Measurements on unstrained PbS (Fm-3m) find a volume of 25.98 Å³/atom (200 K, diffraction).
Task: estimate the rev-vdW-DF2 result for PbS [P63mc] (+1% biaxial strain in the (0001) plane).
Answer: volume 29.6 Å³ per atom

Q: What does SevenNet-0 (machine-learned potential) give for PtZn7 [Fm-3m]?
A: The volume is 14.4 Å³ per atom.

Task: estimate the PET-OMat-S (machine-learned potential) result for Ti8Co3Cu [C222, #21].
Answer: volume 14.9 Å³ per atom

Task: estimate the DFT (PBEsol) result for TaW4MoP6 [P3m1, #156].
Answer: volume 15.9 Å³ per atom

Task: estimate the r2SCAN meta-GGA result for ordered NaAl0.5Ga0.5S0.5Se1.5 [P1, #1].
Answer: volume 25.2 Å³ per atom

Task: estimate the PET-OMat-S (machine-learned potential) result for V3Mn2ReCo3Pt3 [P-1, #2] (-1.5% biaxial strain in the (100) plane).
Answer: volume 12.6 Å³ per atom

Task: estimate the DFT-LDA result for Y5CSe4 [I4/m].
Answer: volume 21.1 Å³ per atom

Q: What does PET-OMat-S (machine-learned potential) give for In3As2Sb [P-3m1, #164] (+1.2% uniaxial strain along [0001])?
A: The volume is 25.5 Å³ per atom.

Q: What does r2SCAN meta-GGA give for HfNi3Si4 [Pm] (-4.5% biaxial strain in the (010) plane)?
A: The volume is 13.0 Å³ per atom.

Task: estimate the r2SCAN meta-GGA result for InB3P3As [Cm, #8] (at 6 GPa).
Answer: volume 14.7 Å³ per atom

Task: estimate the DFT (PBEsol) result for ordered MgHf0.5Zr0.5RhGa [Fmm2, #42].
Answer: volume 17.1 Å³ per atom

Q: What does r²SCAN+D3(BJ)+SOC give for HfIrSi5 [P4/mmm, #123]?
A: The volume is 15.2 Å³ per atom.

Task: estimate the DFT-LDA result for Sc5Pb4 [C2/m].
Answer: volume 22.9 Å³ per atom

Task: estimate the DFT (PBEsol) result for SrLuAgSSe2 [Cmcm, #63].
Answer: volume 23.0 Å³ per atom

Q: What does DFT (PBEsol) give for Hf3ZrFe4 [P4/mmm]?
A: The volume is 14.9 Å³ per atom.

Q: What does DFT (PBEsol) give for Ta2MnFeIr2Al2 [P-4m2, #115]?
A: The volume is 13.9 Å³ per atom.